Computed values

crystal & symmetry & system & lab value & method & remark & volume [Å³ per atom] \\
\hline
OsSb2 & Pnnm & - & volume = 20.95 Å³/atom (diffraction) & DFT (PBEsol) & - & 21.3 \\
monoclinic Ba$_{2}$GaSe$_{4}$ & P2$_{1}$/c & - & - & AM05 & - & 30.3 \\
Zn2MoO4(TeO3) & P21 & - & volume = 14.14 Å³/atom (293 K, diffraction) & r²SCAN+D3 & D3 may have made this false & 13.8 \\
rock-salt silver monobromide & - & - & volume = 24.04 Å³/atom (diffraction) & revTPSS & - & 23.7 \\
CsCuS6 & P-1 & - & volume = 25.24 Å³/atom (diffraction) & RPBE & it relaxed far from the starting structure & 35.0 \\
rutile-type zinc(II) fluoride & - & r2SCAN-optimized structure & volume = 11.55 Å³/atom (diffraction) & AFQMC & in a supercell of 12 atoms, carried to the infinite crystal by the RPA & 11.6 \\
σ-Ta$_{2}$Al & P4$_{2}$/mnm & - & - & r²SCAN-L & - & 17.0 \\
molybdite (molybdic oxide) & - & - & volume = 12.69 Å³/atom (diffraction) & r²SCAN+D3 & D3 may have made this false & 12.5 \\
tetragonal SnF$_{4}$ (stannic fluoride) & I4/mmm & - & volume = 13.01 Å³/atom (diffraction) & HSEsol & - & 13.2 \\
ThSi2-type barium digermanide & - & - & volume = 27.93 Å³/atom (diffraction) & DFT-LDA & - & 26.2 \\
AlB2-type VB2 & P6/mmm & - & volume = 7.93 Å³/atom (295 K, diffraction) & B3LYP & - & 7.8 \\
hexagonal yttrium monoaluminate & P6$_{3}$/mmc & - & volume = 12.34 Å³/atom (diffraction) & vdW-DF2 & - & 12.5 \\
monoclinic tungsten(IV) oxide & - & - & volume = 11.09 Å³/atom (diffraction) & r²SCAN+rVV10 & - & 11.0 \\
tetragonal barium molybdate(VI) & - & - & volume = 16.67 Å³/atom (298 K, diffraction) & HSE06 hybrid DFT & - & 16.9 \\
B1 calcium monoselenide & - & - & - & PBE+D3 & - & 25.3 \\
full-Heusler Ru$_{2}$VGe & - & - & - & DFT (PBE) & - & 13.7 \\
ε-FeSi & P213 & - & - & MACE-MPA-0 (a learned potential that was trained on PBE), at its own relaxed structure and not DFT's & - & 10.7 \\
D022 vanadium trialuminide & - & - & - & DFT (PBEsol) & - & 14.4 \\
L21 Ni$_{2}$NbGa & - & - & - & r2SCAN meta-GGA & - & 13.1 \\
Sc5Sn3 & P63/mcm & - & volume = 22.85 Å³/atom (diffraction) & PBE0 & - & 23.2 \\
orthorhombic CsGeB$_{3}$O$_{7}$ & Pna2$_{1}$ & - & volume = 13.69 Å³/atom (293 K, diffraction) & r²SCAN+D3 & - & 13.5 \\
rhombohedral AgBiP$_{2}$Se$_{6}$ & R$\bar{3}$ & - & volume = 25.30 Å³/atom (293 K, diffraction) & HSEsol & - & 25.8 \\
antiferroelectric orthorhombic lead hafnium oxide & - & - & volume = 13.97 Å³/atom (diffraction) & r²SCAN+D4 & - & 14.0 \\
defect chalcopyrite HgGa2Se4 & I-4 & - & - & DFT (PBE) & - & 27.1 \\